DFT results

Task: estimate the rMS-RPBEl result for Sc5Sb4S in Immm, #71.
Answer: N(E) within ~0.4 eV of EF 0.278 states/eV per atom

Q: What does HSE06 give for a K-on-Ba substitution in BaCaPtAl in R3m, #160 (substitution level 1/7)?
A: The substitution energy E_sub is 0.65 eV.

Task: estimate the MEAM (force field) result for a NiAl5(11-20) slab in P-3m1, #164 (5.6 Å thick film).
Answer: surface energy σ 1.07 J m-2

Q: What does rVV10 give for a neutral Se monovacancy (site 2 of 4) in HfSnPt2Se8 in C2/m, #12 (24 atoms/cell)?
A: The N(E) within ~0.4 eV of EF is 0.262 states/eV per atom.

Task: estimate the PBEsol result for Ta3NbFe12 in Im-3m, #229.
Answer: formation energy -0.06 eV atom⁻¹

Task: estimate the HSEsol+SOC result for a Pb-on-Nb substitution (next to 3 C and 3 N) in Nb2MoCN2 in P3m1, #156 (substitution level 1/8).
Answer: N(E) within ~0.4 eV of EF 0.118 states/eV per atom

Task: estimate the r2SCAN result for a film with its surfaces parallel to the (110) planes of BaCaZn (thickness ~11 Å, Sr replacing the outermost Ba atoms).
Answer: N(E) within ~0.2 eV of EF 0.888 states/eV per atom

Q: What does PBEsol give for In2MnTeO8 in Cmmm?
A: The magnetic moment per atom is 0.25 μB/atom.

Q: What does EV93 give for a HgZnS2(010) slab in Pna21, #33 (7.9 Å thick film)?
A: The E_vac − E_CBM is 3.67 eV.

As measured, ScNbO4 (P2/c) has an optical gap of 4.8 eV (from a fit with excitons, not a Tauc plot, at room temperature, by diffuse reflectance, on a powder).
Task: estimate the PBEsol result for a ScNbO4(110) slab in C2/m, #12 (11.1 Å thick film).
Answer: theoretical VBM–CBM gap 3.41 eV

Q: What does HSEsol give for a neutral P-on-As antisite defect in Zr2NiAsP in P63/mmc, #194 (30 atoms/cell)?
A: The N(E) within ~0.4 eV of EF is 0.191 states/eV per atom.

Q: What does PBEsol give for the (010) surface of La5P4As in Immm (12.0 Å film)?
A: The electron work function is 3.71 eV.

Q: What does r2SCAN give for a Ni-on-Pt substitution in A15 Ti3Pt (substitution level 1/8)?
A: The N(E) within ~0.4 eV of EF is 1.173 states/eV per atom.

Q: What does WC give for an YPdZn(10-10) slab in P-62m, #189 (6.2 Å thick film)?
A: The theoretical VBM–CBM gap is 0.00 eV.

Q: What does rMS-RPBEl give for RuCu4Al2 in I4mm, #107?
A: The N(E) within ~0.4 eV of EF is 0.663 states/eV per atom.

Task: estimate the EAM (force field) result for the (11-20) surface of CoPdNi5 in R3m (5.0 Å film).
Answer: surface energy σ 1.93 J m-2

Task: estimate the BEEF-vdW result for a RuCoNi2(11-20) slab in P-6m2, #187 (7.6 Å thick film).
Answer: theoretical VBM–CBM gap 0.00 eV

Task: estimate the r2SCAN result for a Hg-on-In substitution in AgInSSe in I212121, #24 (substitution level 1/8).
Answer: unit-cell edge length a 5.889 Å, unit-cell parameter b 6.040 Å, c-axis length 11.78 Å, average nearest-neighbor distance at the 4-coordinate dopant site 2.605 Å and relative change in volume per atom -0.147 %

Q: What does HSE06 give for a film with its surfaces parallel to the (0001) planes of VSn2 (thickness ~7 Å, Pb replacing the outermost Sn atoms)?
A: The largest on-site spin moment is 3.027 Bohr magnetons.

Task: estimate the HSE03 result for a neutral Co monovacancy in Ru2CoNi2Al3 in R3m, #160 (32 atoms/cell).
Answer: N(E) within ~0.4 eV of EF 0.295 states/eV per atom, degree of spin polarisation around EF -24.70 %, net μ_spin per cell 10.39 Bohr magnetons and largest on-site spin moment 2.408 Bohr magnetons

Task: estimate the PET-OMat-S (machine-learned potential) result for a Si-on-As substitution in Ba2CdAsBi in Cmc21, #36 (substitution level 1/6).
Answer: substitution energy E_sub 1.89 eV

Q: What does r2SCAN+rVV10 give for a neutral S vacancy (4-fold site) in MgMnBi2S4Cl2 in C2/m (30-atom cell, from the pure elements) (remark: not the ground state; doubtful: it includes the strain energy of another functional's geometry)?
A: The E_f is 2.49 eV.

Task: estimate the MACE-MPA-0 (machine-learned potential) result for NiBiO4 in I41md.
Answer: K0 102 GPa

Task: estimate the HSE06 result for a Cu2ZnI4(101) slab in I-42m, #121 (10.6 Å thick film).
Answer: E_vac − E_CBM 2.81 eV

Task: estimate the r2SCAN+D3(BJ) result for the (11-20) surface of Pt2AuCu in R-3m (12.4 Å film) (remark: doubtful).
Answer: N(E) within ~0.2 eV of EF 0.682 states/eV per atom

Task: estimate the r2SCAN result for Hf3Ti9Ga4N2 in Fmmm, #69.
Answer: N(E) within ~0.4 eV of EF 0.944 states/eV per atom and excess enthalpy over a mechanical mixture of P4/mmm Ti6Ga2N and P4/mmm Hf6Ga2N 8.583 meV/atom

Q: What does PBEsol give for a Sr3Al2Ge2(010) slab in Immm, #71 (9.6 Å thick film)?
A: The N(E) within ~0.2 eV of EF is 0.571 states/eV per atom.

Task: estimate the PBEsol result for the (10-10) surface of AgCuAl3 in P-3m1 (11.0 Å film).
Answer: surface energy σ 1.31 J m-2

Q: What does HSE06 give for a Hf-on-Y substitution in Y2CoS2Te2O14 in P-1, #2 (substitution level 1/4)?
A: The theoretical HOMO-LUMO gap is 2.461 eV, the net μ_spin per cell is 5 Bohr magnetons and the largest on-site spin moment is 2.688 Bohr magnetons.

Task: estimate the PBEsol result for a Mg2CuAl(110) slab in P4mm, #99 (8.5 Å thick film).
Answer: surface energy σ 0.93 J m-2

Task: estimate the HSE06 result for an AuCoO2(11-20) slab in R-3m, #166 (4.3 Å thick film).
Answer: E_vac − E_CBM 4.30 eV

Q: What does N12 give for a Pb-on-Ta substitution in C15 TaV2 in Fd-3m, #227 (substitution level 1/8)?
A: The substitution energy E_sub is 1.64 eV.